Simulation summary

Crystal	Space group	System	Functional	Remark	Result	lab value
WMoO₆	P2₁/m, #11	uniaxial strain ∥ [010]: -2.4%, transverse dimensions constant	rev-vdW-DF2	-	conduction-band effective mass 0.55 m_e	-
NbNi₂Zn	P4/mmm, #123	-	PET-OMat-S (machine-learned potential)	without LO-TO splitting	top zone-centre optical mode 244 1/cm	-
IrAu	Pm3̄m, #221	-	DFT (LDA)	-	electronic density of states near the Fermi level (within about 0.2 eV) 1.496 states/eV per atom; Fermi-surface average of vF 3.798 10⁵ m/s; Drude plasma energy ħω_p averaged over directions 7.537 eV; orientation-averaged ρλ product 4.814 10⁻¹⁶ Ω m²	-
HfOS	P213	-	GLLB-SC	-	calculated bandgap 4.79 eV	-
Sc₄YN₅	R3̄m, #166	-	TPSS	-	calculated bandgap 0.00 eV	-
3R-GaSe	-	-	PET-OMat-S+D3(BJ) (machine-learned potential)	-	average volume per atom 24.5 Å^3/atom	GaSe (P63/mmc): volume 24.13 Å³/atom (diffraction)
Re₂SSe₃	-	sheet	DFT (r2SCAN)	-	electronic density of states near the Fermi level (within about 0.2 eV) 0.260 states/eV per atom	-
KLiHI	P4mm, #99	ε_biax = +1.5% in the (100) plane	GW (G0W0@PBE)	-	calculated Eg^dir 5.696 eV	-
NaCl-type SnSe	-	-0.75% uniaxial deformation along [001]	PET-OMat-S (machine-learned potential)	-	elastic strain energy 0.598 meV atom⁻¹; axial stress under uniaxial loading (tensile positive) -0.920 GPa	-
L10 CoPt	P4/mmm, #123	-	DFT-PBE	without LO-TO splitting	top zone-centre optical mode 216 1/cm	-
Sn2OF2	C2/m	-	DFT (LDA)	doubtful: it includes the strain energy of another functional's geometry	formation energy per atom -2.04 eV/atom	-
Si₃P₄	I4̄3d, #220	-	PBE+D3(BJ)	-	average volume per atom 17.8 Å^3/atom	-
HfZr₃Si₄	Pmm2, #25	-	DFT-PBEsol	-	electronic density of states near the Fermi level (within about 0.2 eV) 0.419 states/eV per atom	-
GeSi9	I-4m2	-	Tersoff (force field)	-	average volume per atom 20.3 Å^3/atom	-
AuSbSe₂	P3m1, #156	-	AM05	-	calculated bandgap 0.00 eV	-
Cu4In3GaO8	P-3m1	+1.5% biaxial strain in the (0001) plane, other dimensions held	DFT-PBEsol	doubtful: the gap is so narrow that the bands may be inverted	conduction-band effective mass 0.47 m_e	-
ZnSiN₂	R3m, #160	ε_biax = +1.6% in the (0001) plane	GW (G0W0@PBE)	-	calculated bandgap 1.56 eV	-
In₂PAs	P4̄m2, #115	-	PW91	doubtful: the k-mesh, or the interpolation on it, may be too coarse; without LO-TO splitting	top zone-centre optical mode 281 1/cm	-
GaAl	R3̄m, #166	-	DFT-PBEsol	doubtful: the k-mesh, or the interpolation on it, may be too coarse	average volume per atom 16.9 Å^3/atom	-
LiMg	P6̄m2, #187	ε_biax = +0.75% in the (101̄0) plane	CHGNet 0.3.0 (machine-learned potential)	-	lowest zone-center optical phonon frequency (negative if imaginary) 111.0 1/cm	-
AlB₂P₃	P3m1, #156	uniaxial strain ∥ [0001]: +1%, transverse dimensions constant	DFT-PBE	doubtful: the gap is so narrow that the bands may be crossed or inverted	calculated Eg^dir 1.427 eV	-
Ga₂PAs	P3m1, #156	17% unlike-species pairs, P3m1 ordering	r2SCAN+D3(BJ)	-	average volume per atom 21.4 Å^3/atom	-
Cs₂TeCl₃Br₃	R3m, #160	-	DFT-PBEsol	-	ρ 4.051 g/cm³; average nearest-neighbor distance 2.865 Å; unit cell dimension a 7.559 Å; c-axis lattice parameter 18.38 Å; Cs-site bond length averaged over the 12 nearest neighbours 3.771 Å	-
Bi₄O₄Cl₃Br	Amm2, #38	ε_biax = +3% in the (001) plane	vdW-DF2	-	conduction-band effective mass 0.41 m_e	-
calcite-type GaBO₃	R3̄c, #167	-	DFT (LDA)	-	calculated bandgap 4.17 eV	-
NiTi₂O₅	Cmcm, #63	-	PBE+U	-	net magnetic moment μ 0.00 μB/atom	-
Ga₃P₂As	P3m1, #156	-	GFN1-xTB (tight binding)	-	average volume per atom 23.0 Å^3/atom	-
BiSbSeTe2	R3m	-	vdW-DF-C09	-	average volume per atom 31.5 Å^3/atom	-
Mg₅SSe₄	R3m, #160	-	PET-OMat-S (machine-learned potential)	without LO-TO splitting	top zone-centre optical mode 363 1/cm	-
HgS	P6₃mc, #186	ε_biax = -0.5% in the (101̄0) plane	SevenNet-l3i5+D3(BJ) (machine-learned potential)	-	elastic strain energy 0.232 meV atom⁻¹; direction-averaged in-plane stress σip (positive for tension) -0.285 GPa	-
PbSrTa₂O₆	P4/mmm, #123	ε_biax = +1.5% in the (110) plane	DFT (r2SCAN)	-	ε⊥ (normal to the (110) plane) -1.666 %	-
Cs₂SnGeI₆	P4/m, #83	-1% uniaxial deformation along [001]	LAK	-	calculated bandgap 0.58 eV	Cs2SnGeI6 (alloy, R3m): band gap 1.5 eV (film, optical absorption)